{"formula": "Nb2Si", "sg": "No. 140", "xc": "r2SCAN", "phonon-limited resistivity at 300 K [μΩ cm]": 44.4}
{"formula": "yttrium trialuminide", "sg": "No. 166", "xc": "MS-B86bl", "volume [Å³/atom]": 19.3}
{"formula": "AlGa2MgBa", "sg": "No. 119", "xc": "PET-MAD-S 1.6 (machine-learned potential)", "remark": "without LO-TO splitting", "top optical phonon [cm-1]": 240}
{"formula": "TiK2TeO6", "sg": "No. 225", "xc": "LDA+U", "volume [Å³/atom]": 11.6}
{"formula": "WVNbSi6", "sg": "No. 42", "xc": "PBEsol", "lowest optical phonon at the zone centre (negative if imaginary) [cm⁻¹]": 135.5, "electron-phonon coupling constant λ": 0.227, "electrons' mean free path at 300 K [nm]": 12.22}
{"formula": "ordered Mg0.5Cd0.5Te", "sg": "No. 160", "xc": "HSE06", "volume [Å³/atom]": 34.5}
{"formula": "Ta5Hg", "sg": "P4/mmm", "xc": "HSE06", "remark": "without LO-TO splitting", "top optical phonon [cm-1]": 165}
{"formula": "CaBiN", "sg": "Pmmn", "xc": "PBEsol", "density [g/cm³]": 6.896, "mean distance to the nearest neighbour [Å]": 2.241, "lattice constant a [Å]": 4.697, "lattice constant b [Å]": 4.774, "lattice constant c [Å]": 5.650, "mean distance from the Bi site to its first shell of neighbours [Å]": 2.155}
{"formula": "Ba3NF3", "sg": "No. 221", "xc": "PET-MAD-S 1.6 (machine-learned potential)", "lowest optical phonon at the zone centre (negative if imaginary) [cm⁻¹]": -51.04}
{"formula": "Heusler GaFe2V", "xc": "r2SCAN", "remark": "without LO-TO splitting", "top optical phonon [cm-1]": 316}
{"formula": "RhNaF6", "sg": "No. 148", "xc": "PBEsol", "lowest optical phonon at the zone centre (negative if imaginary) [cm⁻¹]": 60.58}
{"formula": "ZrMoS4", "sg": "Pm", "xc": "LDA", "volume [Å³/atom]": 18.2}
{"formula": "FrCsAt2", "sg": "P4/mmm", "case": "+1.6% biaxial strain in the (001) plane, other dimensions held", "xc": "PBEsol", "energy relative to the unstrained cell [meV/atom]": 2.216, "mean in-plane stress, positive in tension [GPa]": 0.426}
{"formula": "zinc sulfide", "sg": "No. 156", "case": "+2% biaxial strain in the (10-10) plane", "measured": "unstrained ZnS (F-43m): highest zone-centre phonon = 276.9 cm⁻¹ (inelastic neutron scattering at room temperature)", "xc": "HSE06", "remark": "without LO-TO splitting", "top optical phonon [cm-1]": 334}
{"formula": "Ca2Cu3", "sg": "P-3m1", "xc": "PET-MAD-S 1.6 (machine-learned potential)", "elastic constant C44 [GPa]": 11.28, "Poisson's ratio (Hill average)": 0.284, "longitudinal speed of sound in a polycrystal [km/s]": 4.139, "transverse speed of sound in a polycrystal [km/s]": 2.272, "elastic Debye temperature [K]": 261.7}
{"formula": "NaGeP", "sg": "R3m", "xc": "N12", "hole mass (harmonic mean over directions) [m_e]": 0.437, "shear modulus (Hill average) [GPa]": 28.25, "Young's modulus (Hill average) [GPa]": 69.27, "elastic constant C11 [GPa]": 112.6, "elastic constant C12 [GPa]": 22.42}
{"formula": "Hf2InN", "sg": "P63/mmc", "case": "+1% biaxial strain in the (11-20) plane", "xc": "MS-B86bl", "density of states within about 0.2 eV of the Fermi level [states/eV per atom]": 0.354, "energy relative to the unstrained cell [meV/atom]": 2.601, "mean in-plane stress, positive in tension [GPa]": 2.935}
{"formula": "ordered SrAl2Te2.5Se1.5", "sg": "No. 1", "xc": "PBEsol", "bulk modulus [GPa]": 29}
{"formula": "Sr2CsF5", "sg": "No. 139", "xc": "r2SCAN", "mean electron mass [m_e]": 0.54}
{"formula": "La2S2Se", "sg": "No. 71", "xc": "PBEsol", "highest zone-centre vibration of the computed cell [cm⁻¹]": 287.8}
{"formula": "HfRhPtPd", "sg": "Pmmm", "xc": "HSE06", "remark": "doubtful: it includes the strain energy of another functional's geometry", "energy of formation [eV/atom]": -1.07}
{"formula": "NaYIn2Br6", "sg": "R3", "case": "+5.4% shear strain between [0001] and [11-20]", "xc": "PBEsol", "lowest optical phonon at the zone centre (negative if imaginary) [cm⁻¹]": 38.10, "mean electronic relative permittivity": 4.115, "long-wavelength refractive index (mean over directions)": 2.029}
{"formula": "GaY2Si2", "sg": "No. 71", "xc": "r²SCAN+D3(BJ)-ATM", "energy of formation [eV/atom]": -0.79}
{"formula": "Pb3SnS4", "sg": "R-3m", "xc": "PBEsol", "lowest optical phonon at the zone centre (negative if imaginary) [cm⁻¹]": 39.85}